| compound | space group | system | theory | remark | result | experiment |
|---|---|---|---|---|---|---|
| (3 1 1) cubic IrMg₂Sn surface | F4̄3m, cubic | - | r2SCAN | - | surface energy σ 0.44 J/m2 | - |
| monoclinic Mn₅O₈ | C2/m, monoclinic | - | r²SCAN+U | - | mean free path at which the normalized cumulative κph reaches 0.5 at 300 K in r²SCAN+U BTE calculations 50.8 nm; four-phonon contribution to the total scattering rate of heat-carrying phonons at 300 K (BTE, r2SCAN+U) 4.9 % | - |
| hexagonal AlGdNi | P6̄2m, hexagonal | - | r2SCAN | - | elastic shear modulus 38 GPa; elastic modulus (E) 100 GPa | - |
| rock-salt MgS | - | - | Boltzmann equation in r²SCAN | - | κph anisotropy ratio (max/min, 300 K, r2SCAN-BTE) 1.00; r2SCAN BTE phonon thermal conductivity κph in the direction of poorest heat conduction at 300 K 17.00 W/(m·K); mean fractional phonon linewidth ⟨Γ/ω⟩ at T = 300 K from r²SCAN 1.3 %; average lattice thermal conductivity at 300 K from the Boltzmann transport equation with r2SCAN 17.00 W/(m·K) | - |
| Nb2NiSi2 | Immm | - | r2SCAN | - | formation energy per atom -0.77 eV/atom | - |
| rhombohedral Ba₄I₃S | R3̄m, rhombohedral | - | r²SCAN+rVV10 | - | bulk modulus B 31 GPa | - |
| rhombohedral RbS₂Sm | R3̄m, rhombohedral | - | HSE06 | 4f levels left out | calculated lowest direct bandgap 3.72 eV | - |
| cubic O₂Sn | Fd3̄m, cubic | - | r2SCAN | - | volume 28.6 Å³/atom | O2Sn (P42/mnm): volume 11.91 Å³/atom (diffraction) |
| α-PbO2-type GeO₂ | Pbcn, orthorhombic | - | r2SCAN | - | volume 9.2 Å³/atom | GeO2 (P42/mnm): volume 9.26 Å³/atom (diffraction) |
| Mg2VO3 | P-3m1 | - | HSE06 | - | phonon MFP at 50% of cumulative κL at 300 K from the HSE06 Boltzmann transport equation 25.8 nm; relative contribution of four-phonon processes to the scattering of heat-carrying modes at 300 K, from the Boltzmann transport equation with HSE06 7.2 %; fraction of bulk lattice thermal conductivity retained at a grain size of 50 nm at 300 K (HSE06) 55.3 % | - |
| monoclinic BaGe₂O₅ | P2₁/c, monoclinic | - | r²SCANh | - | calculated lowest direct bandgap 4.47 eV; calculated band-gap energy (incl. SOC) 4.38 eV; density ρ 5.34 g cm⁻³; ΔE vs. competing phases 55 meV atom⁻¹ | - |
| foordite Nb₂O₆Sn | - | - | r²SCANh | - | ion-clamped dielectric constant 5.82; frequency of the lowest Γ-point optical mode 42 cm-1; highest Γ-point phonon frequency including LO–TO splitting 921 cm-1 | - |
| Si3P4 | I-42m | - | r2SCAN | - | calculated band gap 0.69 eV | - |
| tetragonal HgMgTe₂ | I4̄2d, tetragonal | - | HSEsol | - | magnetic moment 0.00 μB/atom | - |
| FePd2 | I41/amd | - | r2SCAN | - | magnetic moment 1.32 μB/atom | - |
| orthorhombic Al₂InP₃ | Cmc2₁, orthorhombic | temperature: 300 | r2SCAN | - | r2SCAN Boltzmann-transport lattice thermal conductivity κl along the best-conducting direction at 300 K 27.95 W/(m·K); r2SCAN-BTE orientationally averaged lattice thermal conductivity at 300 K in the isotopically pure limit 26.88 W/(m·K); four-phonon scattering fraction for heat-carrying modes at 300 K from the Boltzmann transport equation with r2SCAN 7.0 %; phonon MFP at 50% of cumulative κL at 300 K from the Boltzmann transport equation with r2SCAN 666.8 nm; lattice contribution to the thermal conductivity along a at 300 K (Boltzmann transport, r2SCAN functional) 25.87 W/(m·K); κph(300 K) parallel to b from the Peierls–Boltzmann equation at the r²SCAN level 26.67 W/(m·K) | - |